CsCl-type ZrIr: theory against experiment

Volume
- calculated, HSE06+D3: 17.02 Å³/atom
- calculated, LDA: 17.11 Å³/atom
- calculated, OFR2: 17.63 Å³/atom
- calculated, vdW-DF-cx: 17.54 Å³/atom
- calculated, revTPSS: 17.55 Å³/atom
- calculated, GGA-PBE: 18.06 Å³/atom
- calculated, HSE: 17.67 Å³/atom
- calculated, r²SCAN: 17.86 Å³/atom
- calculated, GGA-PBEsol: 17.43 Å³/atom
- calculated, RPBE: 18.36 Å³/atom
- calculated, SevenNet-0 (machine-learned potential): 18.24 Å³/atom
- calculated, PBE0: 17.79 Å³/atom
- calculated, PET-OMATPES (a learned potential that was trained on r2SCAN), at its own relaxed structure and not DFT's: 17.9 Å³/atom
- calculated, revPBE: 18.11 Å³/atom
- lab: 18.26 Å³/atom (diffraction)

Lattice constant a
- calculated, revPBE+D3: 3.256 Å
- calculated, r2SCAN+D4: 3.285 Å
- calculated, r²SCAN: 3.293 Å
- calculated, HSEsol: 3.264 Å
- calculated, AM05: 3.263 Å
- calculated, GGA-PBE: 3.305 Å
- calculated, HSE: 3.281 Å
- calculated, HSE06+D3: 3.241 Å
- calculated, OFR2: 3.279 Å
- calculated, RPBE: 3.324 Å
- calculated, LDA: 3.246 Å
- calculated, GGA-PBEsol: 3.268 Å
- calculated, vdW-DF3-opt2: 3.285 Å
- calculated, PBE0: 3.289 Å
- lab: 3.318 Å (B2)